DFT results

With HSE06, we obtain for Y4SiPTe2 (P2/m) a calculated band-gap energy of 0.00 eV.
With PBEsol, we obtain for a (001)-oriented β-CsBiS2 surface (P21/c) (3.6 Å film) a calculated band-gap energy of 2.12 eV. Measurements on bulk CsBiS2 (β, CsSbS2 type, P21/c) find a band gap of 1.43 eV.
Calculations on Mo2As3 (C2/m) with r2SCAN yield a calculated band-gap energy of 0.00 eV.
Calculations on a (101)-oriented Ti3Ir2Pd surface (P4/mmm) (11.1 Å film) with PBEsol yield a calculated band-gap energy of 0.00 eV.
With PBEsol, we obtain for Sc2Cu6Ge (C2/m) a calculated band-gap energy of 0.00 eV.
With sX-LDA, we obtain for AgCuS (Pnma) a calculated band-gap energy of 1.11 eV. Experiment gives AgCuS (room-temperature orthorhombic (beta), Cmc21) a band gap of 0.9 eV (optical diffuse reflectance).
With LDA, we obtain for AlB2N2P (I-4m2) a calculated band-gap energy of 1.05 eV.
With HISS, we obtain for the (11-20) surface of Ba2Ag2AsSb (P-6m2) (4.7 Å film) a calculated band-gap energy of 1.52 eV.